Simulation summary

Compound	Space group	System	Method	Remark	Result	expt.
Sc3Pd2Al3Si	No. 157	neutral Sc vacancy (V_Sc), 54 atoms per supercell, pure elements as reference	DFT (r2SCAN)	-	formation energy 2.87 eV	-
1T-palladium disulfide	No. 164	-	r²SCAN+D3(BJ)	-	average volume per atom 17.4 Å3/atom	PdS2 (Pbca): volume 18.99 Å³/atom (diffraction)
InAl3AsSb3 (010)	No. 8	film thickness 4.3 Å	HSEsol	-	VBM depth below vacuum 5.64 eV	-
ZnSn4	No. 68	-	hybrid DFT (HSE06)	-	theoretical electronic band gap 0.00 eV	-
MoCuAl4	P4/mmm	(101) surface, 13.5 Å film	DFT (r2SCAN)	doubtful: the cells may differ in a second way, such as a distortion that only some of them made, so their differences needn't come from the stated change	slab thickness d between the centres of the outermost atoms 11.04 Å; minimum distance between any two atoms 2.349 Å	-
chalcopyrite magnesium silicon phosphide	-	Rh atom occupying a Si lattice site (Rh_Si), 1 out of 10	DFT (LDA)	doubtful: it includes the strain energy of another functional's geometry	substitution energy 1.77 eV	-
Ni2CuAl2	R3m	(11-20) surface, 5.3 Å film	DFT (r2SCAN)	-	electron work function 4.36 eV	-
La5Si3O	Fmmm	neutral La vacancy (14-fold site), 36-atom cell	DFT (r2SCAN)	-	avg. 1NN radial relaxation around the defect (+ outward, − inward) -0.029 Å; largest displacement of a host atom 0.213 Å	-
V5Pt4Ni (101)	No. 123	film thickness 5.3 Å	hybrid DFT (HSE06)	-	theoretical electronic band gap 0.00 eV	-
Ta4N5	I4/m	Pb substituting for Ta, 1 in 16	WC	-	DOS within ~0.4 eV of EF 0.208 states/eV per atom	-
ZrTi2PdO	No. 140	Cl atom occupying an O lattice site (Cl_O), 1 out of 6	hybrid DFT (HSE06)	-	DOS within ~0.4 eV of EF 0.575 states/eV per atom	-
Hf2ZrSnSe8	No. 10	neutral Se vacancy (V_Se) (site 4 of 4), simulation box of 24 atoms	rVV10	-	DOS within ~0.4 eV of EF 0.387 states/eV per atom	-
La3Bi2Te	No. 71	-	hybrid DFT (HSE06)	-	theoretical electronic band gap 0.00 eV	-
Ru3CuAl2	P-3m1	-	BEEF-vdW	-	DOS within ~0.2 eV of EF 1.103 states/eV per atom	-
SrSnS2 (100)	No. 31	film thickness 10.4 Å	DFT (r2SCAN)	doubtful: it includes the strain energy of another functional's geometry	E_surf 0.62 J m-2	-
La2Y2Sn2O	No. 139	neutral Sn vacancy (V_Sn), 35 atoms per supercell, pure elements as reference	DFT (r2SCAN)	-	formation energy 3.70 eV	-
InYGa	No. 189	-	DFT (PBEsol)	-	average volume per atom 22.2 Å3/atom	-
BaAg2InSe4	No. 121	neutral Se vacancy (V_Se), 32 atoms per supercell, pure elements as reference	mBEEF	doubtful: it includes the strain energy of another functional's geometry	formation energy 0.89 eV	-
MgZn3C4N8	No. 166	-	DFT (PBEsol)	-	elastic constant C33 404.0 GPa; elastic constant C44 8.31 GPa; maximum phonon frequency at Γ (simulation cell) 2069 cm^-1; excess enthalpy over a mechanical mixture of R-3m MgCN2 and R-3m ZnCN2 1.126 meV/atom; Poisson's ratio from the Hill-averaged bulk and shear moduli 0.380	-
Ba2Ag2Se3	No. 2	Pb atom occupying an Ag lattice site (Pb_Ag) (site 2 of 2), 1 out of 8	DFT (r2SCAN)	-	substitution energy 1.06 eV	-
Na2Cu2ZrS4	No. 12	-	hybrid DFT (HSE06)	-	average volume per atom 18.6 Å3/atom	-
SiGe	No. 11	As atom occupying a Ge lattice site (As_Ge) (next to 1 Ge and 3 Si), with 12.5% arsenic	GFN1-xTB (tight binding)	-	theoretical widest DOS gap near the Fermi level EF 0.245 eV; theoretical electronic gap between occupied and empty levels 0.000 eV	Si0.5Ge0.5 (alloy, amorphous): optical gap 1.45 eV (film, hydrogenated a-Si,Ge:H, about 50 at.% Ge, glow discharge, Tauc plot)
ScTe4	-	thin film exposing the (100) face, approx. thickness 13 Å, Se instead of the outermost Te	DFT (PBEsol)	-	electron work function 5.28 eV	-
MgPtO3	R3c	(11-20) surface, 7.7 Å film	DFT (r2SCAN)	doubtful: the gap is so narrow that the bands may be crossed or inverted	theoretical electronic band gap 0.14 eV	-